DFT results

crystal	space group	system	lab value	theory	work function [eV]
W$_{2}$MoSi$_{6}$	C222	(001) facet, 6.6 Å film	-	DFT (PBE)	4.37
hcp Y	P6$_{3}$/mmc	(11$\bar{2}$0) facet, 7.2 Å film	Y (P63/mmc): work function 3.1 eV (photoelectric measurement)	DFT (PBEsol)	2.99
ZrCuSiAs	P4/nmm	(100) facet, 3.6 Å film	-	DFT (r2SCAN)	4.77
CoPtNiAl$_{3}$	C2/m	(110) facet, 9.7 Å film	-	DFT (PBE)	4.53
CoAuSb4	P2/m	(110) surface, 9.5 Å film	-	DFT (PBEsol)	4.54
TiGeSi	Fdd2	(010) facet, 10.8 Å film	-	MS2	3.97
HfTiGe$_{2}$Si$_{2}$	F222	(110) facet, 4.3 Å film	-	DFT (PBE)	4.35
Ni$_{2}$GeSi	P2$_{1}$/m	(010) facet, 5.1 Å film	-	DFT (PBEsol)	4.61